HSE06 predicts that AlZnSbS in R3m, rhombohedral has a theoretical smallest direct gap of 0.652 eV.
PBEsol predicts that monoclinic NbCeO4 has a volume of 12.9 Å³ per atom. In experiments on it, the volume is 13.54 Å³/atom (100 K, diffraction).